Simulation summary

When rhombohedral ordered TiS₁.₇₅Se₀.₂₅ (space group R3m, rhombohedral) is calculated with B3LYP (remark: doubtful: the step to a band edge, which was taken from another method's bands, may not hold here), the theoretical band-gap energy is 0.72 eV. Experiment gives CuScO2 (R-3m) an optical gap of 3.88 eV (3-layer polytype, powder, UV-vis absorption spectra). When delafossite CuScO2 (space group R-3m) is calculated with LAK, the theoretical band-gap energy is 2.58 eV. We ran MS2 on orthorhombic Au₂GaSb (space group Pmn2₁, orthorhombic) (same cell size and shape as Pt₂GaSb) and found that its theoretical band-gap energy is 0.00 eV. When Ga2AlSb3 (space group P3m1) is calculated with GW (G0W0 from LDA), the theoretical band-gap energy is 0.86 eV. In experiments on unstrained LaAlO3 (perovskite, R-3c), the band gap is 5.6 eV. We ran HSE06@PBE on rhombohedral LaAlO3 (space group R-3c) (+2% biaxial strain in the (11-20) plane) and found that its theoretical band-gap energy is 5.17 eV. In the lab, unstrained ZnS0.5Te0.5 (alloy) shows a band gap of 2.36 eV. When trigonal ordered ZnS₀.₅Te₀.₅ (space group P3m1, trigonal) ((112̄0) biaxial strain, ε = -2.25%) is calculated with HSE06@PBE, the theoretical band-gap energy is 1.03 eV. When a two-dimensional (2D) nanosheet of Sn₂Pb₂S₃Te is calculated with HSE06@PBE, the theoretical band-gap energy is 0.47 eV. Measurements on unstrained Bi4Si3O12 (I-43d) find an optical gap of 4.35 eV (single crystal, transmission cut-off wavelength). When cubic bismuth orthosilicate (space group I4̄3d, cubic) (uniaxially strained by +1.6% along [001], zero transverse strain) is calculated with PBEsol, the theoretical band-gap energy is 3.93 eV. We ran HSE06@PBE on tetragonal ordered Ge₀.₅Si₀.₅C (space group I4̄2d, tetragonal) and found that its theoretical band-gap energy is 2.39 eV. We ran r²SCAN on tetragonal BaAl₂HfO₆ (space group P4/mmm, tetragonal) (2.5 GPa) and found that its theoretical band-gap energy is 2.56 eV. When triclinic InGa₃Al₂P₂As₄ (space group P1, triclinic) (uniaxial [100] strain of +2%) is calculated with HSE06@PBE, the theoretical band-gap energy is 1.72 eV. We ran PBE on tetragonal Cu₂NiO₃ (space group P4₂/mmc, tetragonal) (uniaxial [110] strain of +1.2%) and found that its theoretical band-gap energy is 0.00 eV.